With r²SCAN+rVV10, we obtain for the (001) facet of LiSb₃O₄I₂ in Amm2 (remark: may be polar) a surface energy of 0.4 J/m².
Calculations on DyKO₂ in R3̄m with r2SCAN yield a bulk modulus of 91 GPa.
Calculations on RbSnF3 in R-3 with DD-RSH-CAM yield a calculated band gap by DD-RSH-CAM of 6.94 eV.
Calculations on La2BiCuS5 in Pnma with r2SCAN yield a magnetic moment of 0.0 μB per atom.
When Na2ZnSe2 (Ibam) is measured, the band gap is 2.9 eV (powder, diffuse reflectance). Calculations on Na2ZnSe2 in Ibam with HSE06 yield a calculated band gap of 3.0 eV.
Calculations on HgCa₂ in Pnma with r²SCAN+rVV10 yield a density of 5.07 g/cm³, an energy above competing phases of -12 meV/atom, a cohesive energy of 2.17 eV/atom and a states at Fermi level of 0.80 per eV per atom.
With a hydrogen-like model (on r²SCAN+rVV10's band mass), we obtain for a Zn interstitial (Znᵢ) in GaCdSbTe in R3m (remark: a hydrogen-like estimate) a defect's donor level by HSE06, below the conduction-band bottom of 0.00 eV and a defect's deepest level by HSE06, from the nearer band edge of 0.02 eV.
With r²SCANh, we obtain for Al₈In₇Zn₈SbO₃₂ in C2/m a calculated band gap with spin-orbit coupling of 2.10 eV, a density of 5.59 g/cm³ and an energy above competing phases of 122 meV/atom.
Calculations on Zr₃Te₄S₂ in P3m1 with HSE06+D3 yield a density of 6.05 g/cm³ and an energy above competing phases of 45 meV/atom.
Calculations on Ba3PbO4 in Pmn21 with r2SCAN yield an energy of a vacancy of O in a face of 4.42 eV.
Calculations on Co₂Fe₇ in P3̄m1 with rev-vdW-DF2 yield a volume of 11 Å³ per atom.
With r²SCAN+rVV10, we obtain for Pr6SiP4 in Cmcm a shear modulus of 38 GPa and a Young's modulus of 98 GPa.
Calculations on CdGa2GeO6 in R3 with r2SCAN yield a magnetic moment of 0.0 μB per atom.
With r²SCAN+rVV10, we obtain for the (100) facet of Al₂ZnS₄ in Fd3̄m (remark: may be polar) a surface energy of 1.0 J/m².
With LDA, we obtain for the (100) facet of Hf₆GaN₃ in P2₁/m a work function of 4.1 eV.
Calculations on the (130) facet of GaZr₄C₂ in Cmcm with PBEsol yield a surface energy of 1.9 J/m².
With r²SCAN+rVV10, harmonic, we obtain for Ge₂Te₃ in C2/m a lowest optical phonon at Γ (negative if imaginary) by r2SCAN of 35 cm⁻¹, a highest phonon at Γ without the LO shift by r2SCAN of 277 cm⁻¹, a lowest phonon among the waves that double the cell (negative if imaginary) by r2SCAN of 14 cm⁻¹, a most imaginary phonon (negative, or 0 if there is none) by r2SCAN of 0 cm⁻¹, a top of the phonon spectrum by r2SCAN of 281 cm⁻¹ and a mean phonon frequency by r2SCAN of 128 cm⁻¹.
With DD-r²SCANH with spin-orbit coupling, we obtain for half-Heusler RhThSb an excess of the least direct gap over the band gap by DD-r2SCANH of 0.39 eV.
Calculations on KNa2Sb in Fm-3m with r2SCAN yield a magnetic moment of 0.0 μB per atom.
With r²SCAN+rVV10, we obtain for Cu8Ge in I4/mmm a calculated band gap of 0.0 eV.
With r2SCAN, we obtain for a Li interstitial (Liᵢ) in alpha′-Ga₂S₃ in Cc a volume that one added Li atom takes up of 20.9 Å³ and a change of the cell's net moment with one Li atom added of 0.00 μB.
Calculations on Ca4AuCd3 in Pmm2 with r2SCAN yield a formation energy of -0.5 eV per atom.
With r2SCAN, we obtain for the (130) surface of BaLu2O4 in Cmcm a surface energy of 0.8 J/m².
With the study of a defect (r²SCAN, against HSE06's band edges, with one trapped carrier's self-interaction removed), we obtain for Na on Ga's site in GaAl7O12 in R-3 a defect's formation energy in mid-gap, under the growth that favours it of 0.82 eV.
With r2SCAN, we obtain for ZnHf₄N₂ in P6₃/mmc a bulk modulus of 169 GPa.
Calculations on the (101) surface of V20Si4C7P in Cmm2 with r2SCAN yield a surface energy of 2.9 J/m².
Calculations on Hf₅BN₄ in I4/m with r2SCAN yield a formation energy of -1.7 eV per atom.
Calculations on Al₁₈Ga₆Co₃F in P6̄ (non-spin-polarized) with r2SCAN yield a density of 4.17 g/cm³, a cohesive energy of 3.65 eV/atom and a states at Fermi level of 0.369 per eV per atom.
Calculations on RuNb₂ in P3̄m1 with r2SCAN yield a magnetic moment of 0.0 μB per atom.
Calculations on the (001) facet of Nb₅HfC₄ in C2/m with r2SCAN yield a work function of 3.2 eV.
With r2SCAN, we obtain for Fe₃P in I4̄ a volume of 11 Å³ per atom.
In experiments on HgCsF3 (Pm-3m), the volume is 19.09 Å³/atom (diffraction). Calculations on cubic perovskite HgCsF₃ in Pm3̄m with r²SCAN+rVV10 yield a volume of 19 Å³ per atom.